Calculated properties

Calculations on VFe<sub>2</sub>Sn<sub>2</sub>Pb (space group Cmmm) with DFT (PBEsol) yield an energy of formation of 0.1 eV per atom. Calculations on iridium-site ruthenium (Ru<sub>Ir</sub>) in SrIr<sub>2</sub>Ge<sub>2</sub> (space group I4/mmm) (1 of 10 replaced) with AM05 yield a density of states within about 0.4 eV of the Fermi level of 0.299 states/eV per atom. Calculations on a neutral iridium monovacancy (V<sub>Ir</sub>) (next to 3 Ca and 6 Sn) in CaIrSn (space group P31m) (supercell size: 27 atoms, reference: pure elements) with r2SCAN meta-GGA yield a defect formation energy of 1.7 eV. Calculations on Y<sub>4</sub>InS<sub>2</sub> (space group P2<sub>1</sub>/m) with AM05 yield a density of states within about 0.4 eV of the Fermi level of 0.642 states/eV per atom. Calculations on the (010) surface plane of BaSi<sub>2</sub> (space group C2/m) (film thickness 10.4 Å) with DFT (PBEsol) yield a work function of 3.3 eV. With HSE06 hybrid DFT, we obtain for the (110) surface of TiAuCuIn (space group F-43m) (4.5 Å film) a calculated band gap of 0.0 eV. With DFT (PBEsol), we obtain for scandium-site magnesium (Mg<sub>Sc</sub>) (11-fold site) in Sc<sub>4</sub>Pt<sub>2</sub>Zn (space group R-3m) (1 of 16 replaced) a substitution energy of 0.1 eV. In the lab, FeSi2 (Cmce) shows a work function of 4.7 eV (film, ultraviolet photoelectron spectroscopy). With r2SCAN meta-GGA, we obtain for the (110) surface of FeSi2 (space group Fm-3m) (3.8 Å film) a work function of 4.7 eV. With r2SCAN meta-GGA, we obtain for CoCu (space group R-3m) an energy of formation of 0.1 eV per atom. Calculations on neutral antisite copper on the silicon sublattice (Cu<sub>Si</sub>) in Ba<sub>2</sub>CuGeSi<sub>2</sub> (space group Fmmm) (supercell size: 24 atoms) with r2SCAN meta-GGA yield a mean outward shift of the defect site's first shell of neighbours of 0.071 Å and a largest shift of a host atom of 0.136 Å. Calculations on LaAuO (space group R-3m) with MACE-MPA-0 (machine-learned potential) yield a shear modulus (Hill average) of 26.39 GPa, a Young's modulus (Hill average) of 71.53 GPa, an elastic constant C11 of 115.8 GPa, an elastic constant C12 of 66.95 GPa, an elastic constant C13 of 67.80 GPa and an elastic constant C33 of 104.6 GPa. Calculations on Y2RuNi (space group P4/mmm) with DFT (PBEsol) yield an energy of formation of -0.3 eV per atom.